Formula; Space group; Method; Volume [Å³ per atom]; experiment
rock-salt AgBr; Fm-3m; HSEsol; 23; volume 24.04 Å³/atom (diffraction)
Li3Ac3P4; R-3m; r2SCAN+rVV10; 24; -
HfOS; #160; PBE; 16; -
RaTe2; #15; r2SCAN; 44; -
TlBO3; R-3c; r2SCAN; 12; -
LuCd3; #63; r2SCAN; 22; volume 22.39 Å³/atom (diffraction)
Be2CrF6; P-1; r2SCAN; 13; -
Fe2TiCl6; C2/m; r2SCAN+U+rVV10; 22; -
RuSi2P4; #8; r2SCAN; 16; -
LiIrF4; #14; r2SCAN+rVV10; 11; -
Th3Ni2CuIn3; P-62m; r2SCAN; 22; -
ordered LaSb0.5As0.5; #166; r2SCAN; 32; -
Ba2CoSbO6; #186; r2SCAN+U; 14; -
Mg2ThTe4; #97; r2SCAN+rVV10; 30; -
Ti2PbC; P63/mmc; r2SCAN; 16; -
SrF2; #129; PBE0; 15; SrF2 (Fm-3m): volume 16.26 Å³/atom (diffraction)